Simulation summary

PET-OMat-S (machine-learned potential) gives Fe2PI [P-6m2, #187] a volume of 17.1 Å³/atom.

PBE+D3(BJ) gives a 2D sheet of BiInS3 a computed band gap of 1.51 eV.

PBE0@PBE predicts that ordered Mg0.5Zn0.5O [R-3m, #166] (+2.4% strain along [0001], no Poisson relaxation) has a computed smallest direct gap of 4.983 eV. Experiment gives Mg0.5Zn0.5O (alloy, P63mc) a band gap of 4.5 eV (film).

DFT (PBE) predicts that aluminium oxide [P3121, #152] has a volume of 12.4 Å³/atom. Experimentally, Al2O3 (R-3c) has a volume of 8.50 Å³/atom (diffraction).

PET-OMat-S (machine-learned potential) gives Mn2Co2PdNi3 [Pmm2] an energy of formation of -0.05 eV/atom.

MACE-MPA-0 (machine-learned potential) gives SrPbHfTiO6 [I-4] (-2% biaxial strain in the (100) plane) an energy relative to the unstrained cell of 10.87 meV/atom and a mean in-plane stress, positive in tension of -6.798 GPa.

r2SCAN meta-GGA gives beryllium telluride [F-43m, #216] a hole mass (harmonic mean over directions) of 0.287 m_e and a melting point of 1667 K.

r²SCAN+SOC gives TaSiC2 [P3m1] (+1% biaxial strain in the (0001) plane) a computed band gap of 0.00 eV.

DFT (PBEsol) predicts that NaNbSe2 [P63/mmc, #194] has a lowest optical phonon at the zone centre (negative if imaginary) of 39.53 cm⁻¹.

DFT (PBEsol) gives Ta2VNb3C6 [C2/m, #12] (+0.75% biaxial strain parallel to (100)) a computed band gap of 0.00 eV.

DFT (PBEsol) gives CoFe [Pm-3m] (+2% uniaxial strain along [111]) a volume of 11.1 Å³/atom. Experiment gives unstrained CoFe (Pm-3m) a volume of 11.66 Å³/atom (diffraction).

DFT (PBEsol) gives TiTa [Cmmm, #65] (+1.5% uniaxial strain parallel to [100]) a lattice constant a of 3.282 Å, a lattice constant b of 4.559 Å, a lattice constant c of 4.560 Å, a density of 11.14 g/cm³, a mean distance to the nearest neighbour of 2.809 Å and a shortest distance from Ta to its first shell of neighbours of 2.809 Å.

GLLB-SC gives K2AuAs [Cmcm, #63] (-1% biaxial strain parallel to (001)) a mean electron mass of 0.38 m_e.

PET-MAD-S 1.6 (machine-learned potential) predicts that Ga3As2Sb [P2/m, #10] has an energy of formation of 0.03 eV/atom.

RPBE gives a 2D sheet of ZrSnS2Se2 (strained +1.5% along both in-plane axes) (remark: doubtful) a work function of 5.90 eV.

PBE+D3(BJ) gives zirconium chloride [P2/c, #13] (-3.6% biaxial strain parallel to (001)) a static permittivity of 6.6.

MACE-MPA-0 (machine-learned potential) predicts that MgTeO4 [Cmcm, #63] has an energy of formation of -1.64 eV/atom.

DFT (PBEsol) predicts that B2 NiAl [Pm-3m] has a density of states within about 0.2 eV of the Fermi level of 0.413 states/eV per atom.

WC predicts that CdZn3S4 [P3m1] has a volume of 20.5 Å³/atom.

PBE+D3 gives ordered Ba0.5Ca0.5Mg2P2 [P2/m, #10] (+2% biaxial strain parallel to (100)) a hole mass (harmonic mean over directions) of 0.313 m_e.

DFT (PBEsol) gives ordered NiGe0.125Si0.875 [Pm, #6] a density of states within about 0.4 eV of the Fermi level of 0.273 states/eV per atom.

DFT (PBE) predicts that ordered Sc0.5In0.25Al0.25N [C2/m, #12] has a shortest distance from Sc to its first shell of neighbours of 2.179 Å and a longest distance from Sc to its first shell of neighbours of 2.333 Å.

optB88-vdW predicts that LiMgIn2 [F-43m, #216] has a density of states within about 0.2 eV of the Fermi level of 0.510 states/eV per atom and a mean Fermi velocity of 9.308 10⁵ m/s.

r2SCAN meta-GGA predicts that In5GaP6 [Pm, #6] has a computed smallest direct gap of 1.225 eV.